DFT-PBEsol predicts that Co6Cu2AgAl6 (Fmmm) has a net spin moment of 0.46 μB/atom.
DFT-HSE06 predicts that ScCo2Sn (Fm-3m) has a DOS near EF (about ±0.4 eV) of 0.612 states/eV per atom, a spin polarization ratio near the Fermi energy of -51.16 % and a highest spin moment of any atom of 1.519 μ_B. When it is measured, the ordered moment is 0.55 μB (for Co, magnetization at 5 K).
MN15-L gives HfZrNi4 (F-43m) a DOS near EF (about ±0.2 eV) of 0.874 states/eV per atom.
DFT-r2SCAN gives LiCa2RuO6 (I4/m) (ε = +1.6% along [110], all other strain components zero) a DOS near EF (about ±0.2 eV) of 0.320 states/eV per atom, a spin polarization ratio near the Fermi energy of 98.49 %, a highest spin moment of any atom of 0.630 μ_B, a strain energy per atom of 1.387 meV/atom and an axial stress under uniaxial loading (tensile positive) of 2.462 GPa.
rev-vdW-DF2 gives Mo2STe3 (P-3m1) (P3m1 order with 14% unlike pairs) a ΔHf of -0.39 eV/atom.
GFN1-xTB (tight binding) predicts that Pb6SSeTe4 (Cm) (remark: without LO-TO splitting) has a highest optical phonon frequency at Γ of 238 cm-1.
SG4 predicts that Ge4SiC (P3m1) has a DOS near EF (about ±0.2 eV) of 0.177 states/eV per atom.
rev-vdW-DF2 gives lead oxalate (PbC2O4) (C2/c) (under biaxial strain of +1.6% in the (010) plane, other dimensions fixed) (remark: doubtful) a me* of 3.14 m0.
MACE-MPA-0 (machine-learned potential) predicts that Mn2Co3Si (P-3m1) has a compression modulus of 184 GPa.
DFT-r2SCAN gives Al7AsSb6 (I-4m2) a computed Eg (direct) of 1.283 eV.
MS-PBEl predicts that Zr4Ti4CuAg3 (Cm) (+3% biaxial strain parallel to (010)) has a DOS near EF (about ±0.4 eV) of 0.828 states/eV per atom.
DFT-PBEsol predicts that Mn2Fe5Co3 (P2/m) (remark: doubtful) has a Co-site bond length averaged over the 12 nearest neighbours of 2.443 angstrom.
MACE-MPA-0+D3(BJ) (machine-learned potential) gives ZrSe2O6 (P-3m1) (+3% biaxial strain parallel to (0001)) a cell volume per atom of 16.5 Å³ per atom.
PET-OMat-S (machine-learned potential) predicts that Mg2Pt9Pd (P4/mmm) has a Voigt–Reuss–Hill shear modulus of 68.26 GPa, a VRH Young's modulus of 183.1 GPa, a C11 of 250.7 GPa, a C12 of 169.6 GPa, a C13 of 158.3 GPa and a C33 of 258.5 GPa.
DFT-HSE06 predicts that MnAl (Pm-3m) (+1.5% uniaxial strain along [111], other dimensions held) has a computed Eg of 0.00 eV.
PET-OMat-S (machine-learned potential) predicts that Sc4Pt2PdLi (R-3m) (remark: without LO-TO splitting) has a highest optical phonon frequency at Γ of 364 cm-1.
DFT-r2SCAN gives GaBP2 (R3m) a transverse acoustic velocity vT in polycrystalline form of 4.746 km/s and a Debye temperature from elastic wave velocities of 621.9 K.
MACE-MPA-0 (machine-learned potential) gives MgIr8 (I4/mmm) a lowest zone-center optical phonon frequency (negative if imaginary) of 98.48 cm-1.
DFT (LDA) predicts that D019 Ti3Sn (P63/mmc) (+0.75% uniaxial strain along [0001]) has a computed Eg of 0.00 eV.
DD-r2SCANH predicts that strontium thioaluminate (SrAl2S4) (I422) has a computed Eg of 5.71 eV.
DFT-r2SCAN gives AcAgSO6 (P312) a density ρ of 6.465 g/cm3, a mean NN distance of 1.816 angstrom, a lattice parameter a of 5.223 angstrom, a lattice constant c of 5.034 angstrom and a S-site bond length averaged over the 6 nearest neighbours of 1.664 angstrom.
DFT-r2SCAN predicts that Ba2In2O5 (C2/m) has an In-site bond length averaged over the 5 nearest neighbours of 2.148 angstrom.
DFT-r2SCAN gives TlLi2BiCl6 (R-3) (at 1 gigapascals) a me* of 0.81 m0.
DFT-PBEsol predicts that Ba4NiAsO8 (Cmmm) has a net spin moment of 0.07 μB/atom.
DFT (LDA) gives TiPt2Si6 (P-3m1) a DOS near EF (about ±0.2 eV) of 0.423 states/eV per atom.
HSE06+D3(BJ) gives acetonitrile (C2H3N) (P2_1/c) (at 3 gigapascals) a me* of 1.50 m0.
DFT-PBEsol gives TaNbN2 (P-3m1) (-0.75% biaxial strain parallel to (11-20)) a cell volume per atom of 10.5 Å³ per atom.
DFT-HSE06 gives W2Ta3Ni (P4/mmm) ([001], [100] shear strain component = +6.75%) a computed Eg of 0.00 eV.
DFT-HSE06 gives P2-type sodium cobalt oxide ([1-100], [0001] shear strain component = +4.5%) (remark: doubtful: two programs disagree under PBEsol) a computed Eg of 4.04 eV.
PET-OMAD-S (machine-learned potential) predicts that potassium cyanide (KCN) (Cc) (at 0.5 gigapascals) (remark: doubtful: it relaxed to a cell whose proportions differ from the given one's by over 8%) has a cell volume per atom of 21.8 Å³ per atom.
DFT (LDA) gives A15 Cr3Ru (Pm-3n) (remark: doubtful: it includes the strain energy of another functional's geometry) a ΔHf of 0.10 eV/atom.
DFT-r2SCAN gives ZrFeNi6 (P4/mmm) a DOS near EF (about ±0.2 eV) of 0.543 states/eV per atom, a spin polarization ratio near the Fermi energy of -59.76 %, a Voigt–Reuss–Hill shear modulus of 87.86 GPa, a VRH Young's modulus of 229.2 GPa, a C11 of 322.3 GPa and a C12 of 105.3 GPa.